## cubic cesium lithium chromate (space group F-43m)
AM05 results
computed electronic band gap: 2.8 eV

## tetragonal ordered Cs3Cd0.5Zn0.5Br5 (space group I-42m), +3% (001) biaxial strain
HSE06@PBE results
computed direct gap E_g,dir: 4.422 eV

## orthorhombic tungsten zirconium selenide W3ZrSe8 (space group Pmm2)
rev-vdW-DF2 results
N(E) within ~0.4 eV of E_F: 0.322 states/eV per atom

## wurtzite Si0.5Ge0.5 (space group P6_3mc)
GFN1-xTB (tight binding) results
E − E(I-4m2): -411.0 meV atom⁻¹

## In2GaSbAs2 (space group P3m1), +1.6% uniaxial strain along [0001], other dimensions held
DFT-PBEsol results
⟨d_NN⟩: 2.632 Å
shortest As–neighbor distance in the first coordination shell: 2.591 Å
longest center-to-vertex distance in the As coordination polyhedron: 2.672 Å

## trigonal ordered W0.5Mo0.5Al5 (space group P312), +2% (0001) biaxial strain
DFT-PBEsol results
cell volume per atom: 16 Å^3/atom

## cubic lithium fluoride (space group Fm-3m), under 2.5 GPa pressure
PET-OMat-S (machine-learned potential) results
cell volume per atom: 8 Å^3/atom
measured: LiF (Fm-3m) at ambient pressure: volume = 8.17 Å³/atom (diffraction)

## LaScAl2O6 (space group Imm2)
DFT-PBEsol results
conduction-band effective mass: 1.55 m_e

## rhombohedral ordered In0.5Ga0.25Al0.25Sb (space group R3m)
DFT-PBEsol results
elastic stiffness coefficient c44: 21.55 GPa
Poisson's ratio from the Hill-averaged bulk and shear moduli: 0.284
empirically predicted hardness H_V: 3.561 GPa
longitudinal sound velocity v_l (polycrystalline): 3.836 km/s
isotropic aggregate V_S: 2.106 km/s
Debye characteristic temperature from elastic data: 220.7 K

## tetragonal Li2PbNP (space group P4/mmm), in the Li2PbNAs lattice
PET-OMAD-S (machine-learned potential) results
isotropic shear modulus μ (Hill approximation): 27.46 GPa
Young's modulus (Voigt–Reuss–Hill average): 69.89 GPa
elastic stiffness coefficient c11: 90.35 GPa
elastic stiffness coefficient c12: 37.40 GPa
elastic stiffness coefficient c13: 20.81 GPa
elastic stiffness coefficient c33: 123.2 GPa

## tetragonal barium zirconium lead oxide Ba2ZrPbO6 (space group P4/mmm)
DFT-PBEsol results
conduction-band effective mass: 0.21 m_e

## monoclinic lithium silver chloride LiAg3Cl4 (space group C2/m), (001) plane strained biaxially by +3%, remaining dimensions unchanged
HSE06@PBE results
computed direct gap E_g,dir: 2.885 eV

## tetragonal titanium orthosilicate (space group P4_122)
DFT-PBE results
cell volume per atom: 21 Å^3/atom

## cubic platinum (space group Fm-3m)
DFT-PBEsol results
remark: doubtful
elastic stiffness coefficient c11: 349.6 GPa
Poisson's ratio from the Hill-averaged bulk and shear moduli: 0.396
longitudinal sound velocity v_l (polycrystalline): 4.144 km/s
measured: C11 = 347 GPa (fcc), Poisson's ratio = 0.3961 (cubic, 298 K), longitudinal speed of sound = 3900 m/s (298 K)

## Ta3W2Ru5 (space group P2/m)
WC results
N(E) within ~0.2 eV of E_F: 0.627 states/eV per atom

## InAlAsP (space group R3m)
DFT-PBEsol results
harmonic mean of the directional hole effective masses: 0.155 m_e

## alpha-quartz silica, -0.8% (0001) biaxial strain
DFT (LDA) results
cell volume per atom: 12 Å^3/atom
measured: unstrained SiO2 (P3221): volume = 13.03 Å³/atom (diffraction)

## V3B4 (space group Immm)
DFT (LDA) results
computed electronic band gap: 0.0 eV

## orthorhombic Ta-W-Ru compound TaWRu2 (space group Pmmm)
DFT-PBEsol results
N(E) within ~0.2 eV of E_F: 1.064 states/eV per atom
mean carrier speed at the Fermi energy: 4.240 10⁵ m/s

## tetragonal Hf2ZrCN2 (space group I4/mmm)
RPBE results
remark: doubtful: it includes the strain energy of another functional's geometry
formation energy per atom: -1.4 eV atom⁻¹

## monoclinic NbTi5C2N2 (space group C2)
DFT-PBEsol results
formation energy per atom: -1.2 eV atom⁻¹

## monoclinic TiSiGe (space group C2/m)
DFT (LDA) results
N(E) within ~0.4 eV of E_F: 0.312 states/eV per atom

## monoclinic ordered PtGe0.25Si0.75 (space group Pm)
MACE-MPA-0 (machine-learned potential) results
remark: without LO-TO splitting
maximum zone-center phonon frequency (no LO-TO splitting): 365 cm-1

## monoclinic indium germanate, under uniaxial strain of +2.4% in the [001] direction
DFT-r2SCAN results
harmonic mean of the directional hole effective masses: 1.478 m_e
total energy per atom referenced to zero strain: 3.363 meV atom⁻¹
uniaxial stress (+ tensile, − compressive): 3.536 GPa

## rhombohedral B13N2, under 8 GPa pressure
DFT-r2SCAN results
a-axis lattice constant: 5.428 Å
lattice parameter c: 12.25 Å
D_calc: 2.686 g/cm³
⟨d_NN⟩: 1.581 Å
measured: B13N2 (R-3m) at ambient pressure: a = 5.458, c = 12.253 Å (polycrystal, X-ray diffraction), density = 2.666 g/cm³

## tetragonal ordered Ge0.5Si0.5S2 (space group I-4)
PBE0@PBE results
computed direct gap E_g,dir: 4.354 eV

## monoclinic molybdenum mononitride (space group C2/m)
r2SCAN+D3(BJ) results
cell volume per atom: 11 Å^3/atom
measured: MoN (P63mc): volume = 10.01 Å³/atom (diffraction)

## orthorhombic hafnium titanium niobium silicide HfTi2NbSi8 (space group Amm2), +3% (001) biaxial strain
SevenNet-l3i5 (machine-learned potential) results
total energy per atom referenced to zero strain: 22.43 meV atom⁻¹
average in-plane stress (tensile positive): 7.723 GPa

## monoclinic Ru-Co-Ni compound RuCo6Ni (space group Pm), under uniaxial strain of -2.25% in the [001] direction
DFT-PBEsol results
longest center-to-vertex distance in the Co coordination polyhedron: 2.543 Å
strain averaged over the two transverse directions: 0.492 %

## HTaO3 (space group R-3)
DFT-PBE results
remark: doubtful
harmonic mean of the directional hole effective masses: 2.091 m_e

## NdS (space group Fm-3m)
DFT-PBEsol results
computed electronic band gap: 0.0 eV
measured: band gap = 0 eV (NaCl type, a metal, no gap)

## monoclinic hafnium tungsten titanium oxide HfWTi2O8 (space group Pm), +0.5% (001) biaxial strain
SevenNet-0 (machine-learned potential) results
total energy per atom referenced to zero strain: 0.378 meV atom⁻¹
average in-plane stress (tensile positive): 1.036 GPa